When TiPd2Zn [P4/mmm] is calculated with r2SCAN+D3(BJ)-ATM, the volume is 14.7 Å³ per atom. In experiments on MgTa2O6 (P42/mnm), the volume is 11.38 Å³/atom (diffraction). When magnesium tantalate (MgTa2O6) [C2/m] is calculated with MACE-MPA-0 (machine-learned potential), the volume is 12.8 Å³ per atom. When SnIrCa [P4/nmm] is calculated with r2SCAN+SOC, the volume is 23.1 Å³ per atom. As measured, ZnTe (F-43m) has a volume of 28.22 Å³/atom (diffraction). We ran PET-OMAD-S (machine-learned potential) on cubic zinc telluride and found that its volume is 28.0 Å³ per atom. When CuAgBr6 [P312] is calculated with AM05+U (remark: doubtful: it relaxed to a cell whose proportions differ from the given one's by over 8%), the volume is 24.4 Å³ per atom. When Cu3La4Ge [Pmm2] (biaxially strained by +2.4% in the (001) plane) is calculated with HSE, the volume is 26.4 Å³ per atom. When Pd4CuGaP [P4/mmm] is calculated with HSE, the volume is 14.4 Å³ per atom. When AlIn3N3P [P3m1] is calculated with rMS-RPBEl, the volume is 17.0 Å³ per atom. When YRhAuAg [Pmmm] is calculated with HSE, the volume is 18.2 Å³ per atom. In experiments on PbAl2O4 (P1), the volume is 14.14 Å³/atom (diffraction). We ran GGA-PBEsol on lead aluminate (PbAl2O4) [P6322] and found that its volume is 14.1 Å³ per atom. When SnPb2S2Se [I4/mmm] is calculated with r²SCAN, the volume is 26.8 Å³ per atom. When Rb2LiAlH6 [P-3m1] is calculated with r²SCAN, the volume is 14.5 Å³ per atom. We ran LDA on HgPbNa2Cl6 [R3] (uniaxially strained by -0.75% along [1-100]) and found that its volume is 24.5 Å³ per atom. We ran GGA-PBEsol on SnInAg10 [C2/m] and found that its volume is 17.5 Å³ per atom. As measured, Cu2BaGeS4 (P31) has a volume of 21.65 Å³/atom (diffraction). We ran r2SCAN+D3(BJ)-ATM on Cu2BaGeS4 [P3121] and found that its volume is 21.3 Å³ per atom. We ran r2SCAN+D3(BJ) on ZrHfS4 [P-3m1] (biaxially strained by +0.75% in the (0001) plane) and found that its volume is 22.7 Å³ per atom. We ran PET-MAD-S 1.6 (machine-learned potential) on CsRbAl2S4 [C2] and found that its volume is 30.0 Å³ per atom. We ran GGA-PBEsol on AlInCuLiTe3S [P1] and found that its volume is 26.7 Å³ per atom. We ran GGA-PBEsol on Ti3Te [Pm-3m] and found that its volume is 17.0 Å³ per atom. When TlCsO2 [R3m] is calculated with PET-OMAD-S (machine-learned potential), the volume is 18.0 Å³ per atom. When ZnAgAu2Zr2Mg2 [P-4m2] is calculated with PET-MAD-S 1.6 (machine-learned potential), the volume is 18.5 Å³ per atom. We ran GGA-PBEsol on Cd3Mg2S5 [R-3m] (biaxially strained by -1% in the (10-10) plane) and found that its volume is 18.6 Å³ per atom. When CsLiTe [P4/nmm] is calculated with MACE-MPA-0 (machine-learned potential), the volume is 36.3 Å³ per atom. We ran LDA on In4P3Sb [Pmm2] and found that its volume is 26.9 Å³ per atom.